r2SCAN gives Mg5Pd in P-62m a shear elastic modulus of 24 GPa and an E-modulus of 62 GPa.

r2SCAN+rVV10 predicts that CaY2O4 in Fd-3m has a shear elastic modulus of 49 GPa and an E-modulus of 129 GPa.

r2SCAN gives CrLi4O5 in C2/c a shear elastic modulus of 40 GPa and an E-modulus of 104 GPa.

r2SCAN gives Ba3N6U2 in I4/mmm a shear elastic modulus of 49 GPa and an E-modulus of 124 GPa.

r2SCAN predicts that La3OZn in Imma has a shear elastic modulus of 24 GPa and an E-modulus of 65 GPa.

r2SCAN gives HfO12Pu6 in R-3 a shear elastic modulus of 68 GPa and an E-modulus of 180 GPa.

r2SCAN predicts that FeSi in Pm-3m has a shear elastic modulus of 139 GPa and an E-modulus of 355 GPa. As measured, FeSi (P213) has a shear modulus of 116.5 GPa (ultrasonic interferometry with synchrotron X-rays) and a Young's modulus of 312 GPa (polycrystal, 273 K, flexural resonance).

r2SCAN predicts that Al4C4Si in P63cm has a shear elastic modulus of 135 GPa and an E-modulus of 324 GPa.

r2SCAN gives La2CuO4 in Cmce a shear elastic modulus of 64 GPa and an E-modulus of 166 GPa. As measured, it has a shear modulus of 63 GPa (ceramic, corrected to zero porosity) and a Young's modulus of 152 GPa (ceramic, corrected to zero porosity).

r2SCAN+U gives CCoN2 in P63/mmc a shear elastic modulus of 37 GPa and an E-modulus of 101 GPa.

r2SCAN gives LaNi2Rh3 in P6/mmm a shear elastic modulus of 74 GPa and an E-modulus of 194 GPa.

r2SCAN+rVV10 predicts that Mg3Pt5 in Cmmm has a shear elastic modulus of 77 GPa and an E-modulus of 202 GPa.

r2SCAN+rVV10 gives C2MnS4Ta4 in P2/m a shear elastic modulus of 80 GPa and an E-modulus of 199 GPa.

r2SCAN gives As7Ga8N in F-43m a shear elastic modulus of 47 GPa and an E-modulus of 117 GPa.

r2SCAN+rVV10 gives Se2SiSr2Te2 in P21/m a shear elastic modulus of 18 GPa and an E-modulus of 47 GPa.

r2SCAN predicts that Ge15Hf24Mn in Imm2 has a shear elastic modulus of 90 GPa and an E-modulus of 222 GPa.